Calculated properties

r2SCAN+rVV10 predicts that Ag3SeO3F3 [R3] has a formation energy of -0.87 eV/atom. r2SCAN+D3(BJ)-ATM predicts that B27 TiSi has a volume of 14.6 Å³/atom. SevenNet-0 (machine-learned potential) predicts that MnIr2 [Cmcm] (remark: not the ground state) has a shear modulus (Hill average) of 42.14 GPa, a Young's modulus (Hill average) of 119.9 GPa, a Poisson's ratio (Hill average) of 0.423, a longitudinal speed of sound in a polycrystal of 4.220 km/s, a transverse speed of sound in a polycrystal of 1.543 km/s and an elastic Debye temperature of 217.8 K. DFT-PBEsol predicts that P2O2Te [I4/mmm] has a volume of 13.7 Å³/atom. DFT (LDA) gives Ni [Fm-3m] a density of states within about 0.2 eV of the Fermi level of 1.635 states/eV per atom, a mean Fermi velocity of 2.885 10⁵ m/s, a spin polarisation near the Fermi level of -78.95 % and a largest spin moment on one atom of 0.625 μB. In experiments on it, the ordered moment is 0.62 μB (for Ni, neutron scattering). rVV10 gives Pt2MoS6 [C2/m] a density of states within about 0.2 eV of the Fermi level of 0.272 states/eV per atom, a spin polarisation near the Fermi level of 68.94 % and a largest spin moment on one atom of 1.279 μB. DFT-PBEsol gives Pd4Ni [R-3m] (spins alternating (0001) planes) a density of states within about 0.4 eV of the Fermi level of 1.571 states/eV per atom, a largest spin moment on one atom of 0.877 μB and an energy relative to the ferromagnetic start of 10.41 meV per Ni atom. DFT-r2SCAN gives In2Si2O7 [P2_1/m] (-0.75% uniaxial strain along [100]) a longest distance from In to its first shell of neighbours of 2.528 Å and a mean transverse strain of 0.269 %. BEEF-vdW gives HfCoPdIn [P4_2/mmc] (remark: doubtful: it includes the strain energy of another functional's geometry) an energy relative to the F-43m order of -14.32 meV/atom. DFT-PBEsol gives Pb4SrTe5 [R-3m] (-1.6% biaxial strain in the (0001) plane) a theoretical band gap of 0.90 eV. LAK predicts that TiNbSn2As2 [P4mm] (+3% biaxial strain in the (001) plane) has a theoretical band gap of 0.00 eV. WC predicts that BaIrIn2 [Cmcm] (at 1 GPa) has a density of states within about 0.2 eV of the Fermi level of 0.507 states/eV per atom.